Computed values

With r²SCAN, we obtain for TaNbFe2B2 (space group Amm2) a normalized volume derivative of the magnetic moment, (V/M)(dM/dV) of 1.11 and a bulk modulus −V(∂P/∂V) of 231 GPa.
With r²SCAN, we obtain for Ba2Co5P4 (space group C2/m, monoclinic) a normalized volume derivative of the magnetic moment, (V/M)(dM/dV) of 6.66 and a bulk modulus −V(∂P/∂V) of 89.1 GPa.
With r2SCAN+rVV10, we obtain for AlTe4V2 (space group Fd-3m, cubic) a normalized volume derivative of the magnetic moment, (V/M)(dM/dV) of 0.31 and a bulk modulus −V(∂P/∂V) of 62.6 GPa.
Calculations on Ba6Pd2Zn (space group P-31m, trigonal) with r²SCAN yield a normalized volume derivative of the magnetic moment, (V/M)(dM/dV) of 0.54 and a bulk modulus −V(∂P/∂V) of 16.1 GPa.
Calculations on CoGeTi (space group P-62m, hexagonal) with r²SCAN yield a normalized volume derivative of the magnetic moment, (V/M)(dM/dV) of 2.13 and a bulk modulus −V(∂P/∂V) of 166 GPa.
With r²SCAN, we obtain for FeSc3Y (space group Pm-3m, cubic) a normalized volume derivative of the magnetic moment, (V/M)(dM/dV) of 6.60 and a bulk modulus −V(∂P/∂V) of 55.3 GPa.
With r²SCAN, we obtain for Al2Fe8Si (space group C2/m, monoclinic) a normalized volume derivative of the magnetic moment, (V/M)(dM/dV) of 0.81 and a bulk modulus −V(∂P/∂V) of 149 GPa.
Calculations on austenitic GaMnNi2 with r²SCAN yield a normalized volume derivative of the magnetic moment, (V/M)(dM/dV) of 0.73 and a bulk modulus −V(∂P/∂V) of 163 GPa. Experimentally, it has a bulk modulus of 133 GPa.